{"formula": "cubic lithium copper antimonide Li2CuSb", "sg": "#216", "case": "under uniaxial strain of -1% in the [111] direction", "xc": "PBE0", "calculated band gap [eV]": 1.4}
{"formula": "LiI", "sg": "Fm-3m", "case": "-0.75% biaxial strain in the (001) plane", "xc": "GW (G0W0@PBE)", "calculated band gap [eV]": 5.9, "experiment": "unstrained LiI (Fm-3m): band gap 6.0 eV"}
{"formula": "MgCd5", "sg": "P-62m", "xc": "PBE", "calculated band gap [eV]": 0.0}
{"formula": "tetragonal intermetallic TaW", "sg": "#129", "xc": "PBE", "calculated band gap [eV]": 0.0}
{"formula": "SrHgO2", "sg": "R-3m", "xc": "HSE06@PBE", "calculated band gap [eV]": 3.9}
{"formula": "trigonal Y2O2S", "sg": "#164", "case": "in the La2O2S lattice", "xc": "HSE06@PBE", "calculated band gap [eV]": 3.7, "experiment": "unstrained Y2O2S (P-3m1): band gap 4.6 eV"}
{"formula": "BN", "sg": "F-43m", "case": "-1% biaxial strain in the (110) plane", "xc": "GW (G0W0@PBE)", "calculated band gap [eV]": 6.0, "experiment": "unstrained BN (cubic, F-43m): band gap 6.2 eV (indirect)"}
{"formula": "CdPbO3", "sg": "R-3c", "xc": "r2SCAN+D3(BJ)", "calculated band gap [eV]": 0.0}
{"formula": "cubic K", "sg": "#229", "case": "under uniaxial strain of +1% in the [110] direction", "xc": "LDA", "calculated band gap [eV]": 0.0, "experiment": "unstrained K (Im-3m): band gap 0 eV (a metal, no gap)"}
{"formula": "zinc-blende BeSe", "sg": "F-43m", "case": "at 8 GPa", "xc": "GW (G0W0@PBE)", "calculated band gap [eV]": 3.5, "experiment": "BeSe (F-43m) at ambient pressure: band gap 4.0 eV"}
{"formula": "orthorhombic SnGeO4", "sg": "#65", "xc": "PBEsol", "calculated band gap [eV]": 0.9}
{"formula": "rock salt RbI", "sg": "#225", "xc": "PBEsol0", "calculated band gap [eV]": 5.5, "experiment": "band gap 6.1 eV (rocksalt)"}